Calculated properties

When InBSb2 in P3m1 is calculated with DFT-PBEsol, the volume per atom is 25.3 Å3/atom.

Measurements on FeSi (P213) find a formation enthalpy of -19.2 kcal/mol (FeSi type). We ran revPBE on ε-iron monosilicide (remark: doubtful: it includes the strain energy of another functional's geometry) and found that its enthalpy of formation is -0.47 eV atom⁻¹.

We ran r²SCAN+rVV10 on CeFeSi in P4/nmm, No. 129 and found that its total magnetic moment per atom is 0.12 μB per atom.

Experiment gives SrTl2 (P63/mmc) a volume of 30.53 Å³/atom (diffraction). When SrTl$_{2}$ in P6$_{3}$/mmc, No. 194 is calculated with DFT-PBEsol, the volume per atom is 30.5 Å3/atom.